DFT results

compound & symmetry & case & functional & remark & result & measured \\
\hline
trigonal AlB$_{2}$As$_{3}$ & P3m1 & - & DFT (PBEsol) & doubtful: the gap is so narrow that the bands may be crossed or inverted & calculated bandgap energy 0.1 eV & - \\
trigonal GaInAs$_{2}$ & P3m1 & biaxial ε$_{∥}$ = +1.5%, (11-20) plane & PET-MAD-S 1.6 (machine-learned potential) & - & atomic volume 26 Å^3/atom & - \\
CdP2 & I4122 & +3% shear strain between [110] and [001] & GLLB-SC & - & calculated direct gap E$_{g}$,dir 2.016 eV & unstrained CdP2 (P43212): band gap 2.02 eV (single crystal, 293 K) \\
cubic GaSb & - & - & DFT (PBEsol) & - & atomic volume 29 Å^3/atom & - \\
monoclinic Ni$_{4}$GeSi$_{3}$ & Pm & -0.75% strain applied along the [001] axis & r²SCAN+rVV10 & - & mean density of states in a window of roughly ±0.2 eV centred on E$_{F}$ 0.244 states/eV per atom & - \\
rhombohedral In$_{8}$PAs$_{7}$ & R3 & - & DFT (PBE) & - & a-axis lattice constant 10.63 angstrom; c lattice constant 13.06 angstrom; crystallographic density D$_{x}$ 5.739 g/cm^3; nearest-neighbor distance averaged over all atoms 2.636 angstrom; shortest As nearest-neighbour distance 2.648 angstrom; d$_{max}$ from As to its first coordination shell 2.742 angstrom & - \\
rhombohedral AlAuAsI & R3m & - & DFT (PBE) & - & m$_{e}$* 0.11 m0 & - \\
YLuSi2O7 & C2/m & - & vdW-DF-cx & - & calculated bandgap energy 4.8 eV & - \\
tetragonal LiSbS$_{2}$ & P4/mmm & - & DFT (PBEsol) & - & atomic volume 19 Å^3/atom & - \\
hexagonal AlInO$_{3}$ & P6$_{3}$/mmc & +1% strain applied along the [0001] axis & DFT (PBEsol) & - & lowest optical phonon frequency at Γ (imaginary shown as negative) 89.94 1/cm; mean high-frequency relative permittivity 3.965; static refractive index n(0) averaged over directions 1.991; optical anisotropy Δn (n$_{e}$ − n$_{o}$) -0.048 & - \\
KCuNbN2 & P-4m2 & +0.8% biaxial strain in the (100) plane & DFT (PBE) & - & mean density of states in a window of roughly ±0.2 eV centred on E$_{F}$ 0.561 states/eV per atom; strain-induced change in total energy 0.695 meV atom⁻¹; average in-plane normal stress (+ tensile, − compressive) 0.749 GPa & - \\
TaGe2Sb & R3m & +3% biaxial strain in the (0001) plane, other dimensions held & DFT (PBEsol) & - & mean density of states in a window of roughly ±0.2 eV centred on E$_{F}$ 0.582 states/eV per atom; average Fermi velocity 3.489 10⁵ m/s; strain-induced change in total energy 17.82 meV atom⁻¹; average in-plane normal stress (+ tensile, − compressive) 4.468 GPa & - \\